DFT results

* cubic elpasolite MnKCs₂F₆: SCAN isotropic modulus of rigidity 19.3 GPa, polycrystalline Young's modulus E 50.3 GPa, orientation-averaged Poisson's ratio 0.300, stiffness matrix element C11 76.8 GPa, stiffness matrix element C12 24.6 GPa, stiffness matrix element C13 24.6 GPa
* ferroelectric lithium niobate: PBE+D3 formation energy per atom -2.61 eV/atom; vs lab value: formation enthalpy -1342 kJ/mol (rhombohedral, powder, 298 K, oxide melt solution calorimetry with thermochemical cycle)
* β-cadmium diphosphide: DFT (PBE) a 5.360 Å, cell parameter along the c axis 19.971 Å; vs lab value: a = 5.283, c = 19.808 Å (diffraction)
* α-zinc molybdate: DFT (PBE) (remark: of the electrons alone, at long wavelengths) refractive index n 1.90, birefringence magnitude 0.0888
* rock-salt EuS in Fm-3m: HSEsol a 5.892 Å; vs lab value: a = 5.96 Å (NaCl type)
* tetragonal bismuth oxybromide in P4/nmm: vdW-DF2 formation energy per atom -1.23 eV/atom; vs lab value: formation enthalpy -297 kJ/mol
* Ir₃La in R3̄m: DFT (PBEsol) a 5.342 Å, cell parameter along the c axis 26.383 Å; vs lab value: a = 5.32, c = 26.34 Å (rhombohedral PuNi3 type, hexagonal setting, diffraction)
* C15 V₂Ta in Fd3̄m: r2SCAN, at 300 K with vibrations mean atomic volume 15.0 Å^3/atom; vs lab value: volume 15.29 Å³/atom (diffraction)
* beta-brass (CuZn) in Pm-3m: MS2 a 2.901 Å; vs lab value: a = 2.948 Å (β, CsCl type)
* LuSi in Cmcm: PET-OMat (a learned potential that was trained on PBE), at its own relaxed structure and not DFT's mean atomic volume 20.3 Å^3/atom
* V₃BiPb₃O₁₂ in Cc: vdW-DF2 formation energy per atom -2.25 eV/atom
* chalcopyrite lithium indium telluride: DFT (PBEsol) computed direct band gap 1.47 eV; vs lab value: band gap 1.5 eV (tetragonal, direct)
* VRu₂Ge in Fm3̄m: optB86b-vdW magnetic moment per atom 0.25 μ_B/atom
* beryllium in P6₃/mmc: PBE+D3 stiffness matrix element C33 425 GPa, stiffness matrix element C44 183 GPa, stiffness matrix element C66 156 GPa; vs lab value: C33 342.2 GPa (hexagonal, single crystal, 75 K), C44 166.2 GPa (hexagonal, single crystal, 75 K), C66 136 GPa (single crystal)
* Ni2ZrSn in Fm-3m: rVV10 speed of sound for longitudinal waves 4.92 km s⁻¹, shear sound velocity 2.32 km s⁻¹, T_Debye 304 K; vs lab value: Debye temperature 318 K (calorimetric, low-temperature specific heat)
* MgEu₉B₂₀O₄₁S₂ in P6₃/m: revPBE spin contribution to the Eu magnetic moment 6.36 μ_B
* Pb₂RbCl₅ in P2₁/c: PBE+D3 a 8.997 Å, unit cell dimension b 7.985 Å, cell parameter along the c axis 12.577 Å, β angle 90.17 deg
* spinel ZnFe2O4 in Fd-3m, on the r2SCAN+U structure: HSE06 hybrid DFT computed direct band gap 2.86 eV; vs lab value: smallest direct gap 2.3 eV (spinel, optical)
* strontium azide in Fddd: DFT (PBE) formation energy per atom -0.16 eV/atom; vs lab value: formation enthalpy 8.8 kJ/mol (298 K)
* Gd4GaSbS9 in Aea2: r2SCAN+D3 mean atomic volume 22.1 Å^3/atom; vs lab value: volume 22.16 Å³/atom (293 K, diffraction)
* antifluorite potassium oxide in Fm3̄m: SCAN formation energy per atom -1.20 eV/atom; vs lab value: formation enthalpy -363 kJ/mol (cubic)
* lanthanum copper oxytelluride in P4/nmm, on the r2SCAN structure: PBE0 computed E_g 2.87 eV; vs lab value: band gap 2.3 eV (ZrCuSiAs type)
* Y2C electride in R-3m: MACE-MPA-0 (a learned potential that was trained on PBE), at its own relaxed structure and not DFT's formation energy per atom -0.29 eV/atom
* orthorhombic tin selenide in Pnma, on the r2SCAN+rVV10 structure: QSGW with the vertex computed direct band gap 1.63 eV; vs lab value: smallest direct gap 1.07 eV (orthorhombic (GeS-type, Pnma), single crystal, 20 K, photoreflectance)
* LaCoGe3 in I4mm: revTPSS mean atomic volume 18.1 Å^3/atom; vs lab value: volume 18.67 Å³/atom (diffraction)
* indium monotelluride in Fm3̄m: DFT (PBEsol) (remark: without LO-TO splitting) maximum zone-center phonon frequency (no LO-TO splitting) 90 cm^-1
* delafossite palladium cobaltate: vdW-DF-cx mean atomic volume 10.2 Å^3/atom
* ZnTe in F-43m: r2SCAN0 transverse optical phonon frequency at the Γ point 179 cm^-1; vs lab value: zone-centre TO phonon 177 cm⁻¹ (zincblende, bulk sample)
* pyrophanite (MnTiO3) in R-3: HSE06+D3 (remark: D3 may have made this false) computed E_g 3.61 eV
* HoN in Fm-3m, on the r2SCAN structure: r2SCANh (remark: 4f levels left out) computed E_g 0.95 eV; vs lab value: HoN (Fm-3m): smallest direct gap 1.48 eV (film, optical spectroscopy)
* rhombohedral antimony telluride: r2SCAN meta-GGA clamped-ion dielectric permittivity ε(∞) 30.4; vs lab value: electronic permittivity 51 (in the basal plane, 300 K, infrared reflectance)
* B2 cesium iodide: BEEF-vdW, with its ensemble's spread formation energy per atom -1.61 eV/atom; vs lab value: formation enthalpy -337 kJ/mol (298 K)